crystal, symmetry, case, functional, remark, computed VBM–CBM gap [eV], experiment
ordered Sn0.4Si0.6, "Imm2, orthorhombic", +0.75% shear strain between [100] and [001], r2SCAN, -, 0.00, -
ordered SnS0.75Se0.25, "Imm2, orthorhombic", -3% uniaxial strain along [100], LDA, doubtful: the gap is so narrow that the bands may be crossed or inverted, 0.11, "SnS0.75Se0.25 (alloy, orthorhombic, Pnma): smallest direct gap = 1.2 eV (film, UV-Vis transmission)"
Tl2As2SnS6, P-3, -, PBE, -, 1.01, "band gap = 1.68 eV (powder, diffuse reflectance)"
ordered Sc0.75In0.25N, "C2/m, monoclinic", C2/m order with 46% unlike pairs, PBEsol0, -, 2.40, -
ordered Si0.5Ge0.5, "Imm2, orthorhombic", -2.25% biaxial strain in the (100) plane, GLLB-SC, -, 0.43, "Si0.5Ge0.5 (alloy, amorphous): optical gap = 1.45 eV (film, hydrogenated a-Si,Ge:H, about 50 at.% Ge, glow discharge, Tauc plot)"
alpha-PbO2-type SnO2, Pbcn, -, mBJ, -, 2.81, "SnO2 (Pbcn): band gap = 3.74 eV (film, optical transmission)"
ordered In0.5Ga0.5P0.5Sb0.5, "P3m1, trigonal", -2.4% biaxial strain in the (0001) plane, RPBE, -, 0.00, -
ordered NiSi0.25Ge0.75, "Pm, monoclinic", on the lattice of Pt4SiGe3, r2SCAN, -, 0.00, -